DFT results

Task: estimate the B3LYP, of the electrons alone, at long wavelengths result for zinc-blende indium(III) phosphide (F-43m).
Answer: birefringence 0.000 and refractive index 3.132
Experimentally, it has a refractive index of 3.1.

Task: estimate the r2SCAN0, of the electrons alone, at long wavelengths result for orthorhombic Ba2SiO4 (Pnma).
Answer: birefringence 0.027 and refractive index 1.764
Experiment gives Ba2SiO4 (Pnma) a refractive index of 1.81 (at 589 nm, least principal value).

Q: What does r2SCANh, of the electrons alone, at long wavelengths give for chalcopyrite silver aluminum diselenide?
A: The birefringence is 0.062 and the refractive index is 2.399.
Experiment gives it a refractive index of 2.47 (chalcopyrite).

Task: estimate the r2SCAN, of the electrons alone, at long wavelengths result for Cu2 Se3 Si1 (P31).
Answer: birefringence 0.129 and refractive index 3.189

Task: estimate the HSE06, of the electrons alone, at long wavelengths result for Ga2 O5 Sr2 (Pbca).
Answer: birefringence 0.007 and refractive index 1.787

Q: What does HSE06, of the electrons alone, at long wavelengths give for O1 Te1 Zr1 (P4/nmm)?
A: The birefringence is 0.907 and the refractive index is 2.955.

Task: estimate the r2SCAN+U, of the electrons alone, at long wavelengths result for Mg3Nb2O8 (C2/c).
Answer: birefringence 0.110 and refractive index 1.979

Task: estimate the r2SCAN, of the electrons alone, at long wavelengths result for delafossite CuTaN2 (R-3m).
Answer: birefringence 0.405 and refractive index 3.656

Task: estimate the r2SCAN, of the electrons alone, at long wavelengths result for Ag3PSe4 (Pmn21).
Answer: birefringence 0.054 and refractive index 2.863

Task: estimate the r2SCANh, of the electrons alone, at long wavelengths result for Ga1 La1 Te2 (P21/m).
Answer: birefringence 0.316 and refractive index 3.580

Task: estimate the r2SCAN, of the electrons alone, at long wavelengths result for Ag2 Bi1 O3 (Pnn2).
Answer: birefringence 0.149 and refractive index 2.911

Q: What does r2SCANh, of the electrons alone, at long wavelengths give for Ag1 B1 Hg2 S4 (Pmn21)?
A: The birefringence is 0.123 and the refractive index is 2.701.

Q: What does HSEsol, of the electrons alone, at long wavelengths give for Cl6 Se1 Tl2 (Fm-3m)?
A: The birefringence is 0.000 and the refractive index is 2.087.

Task: estimate the r2SCANh, of the electrons alone, at long wavelengths result for La5 Li3 Nb2 O26 Ti6 (P2).
Answer: birefringence 0.093 and refractive index 2.172

Task: estimate the r2SCANh, of the electrons alone, at long wavelengths result for alpha-RbN3 (I4/mcm).
Answer: birefringence 0.194 and refractive index 1.556

Q: What does r2SCANh, of the electrons alone, at long wavelengths give for Ba2 O6 Te1 Zn1 (Fm-3m)?
A: The birefringence is 0.000 and the refractive index is 2.006.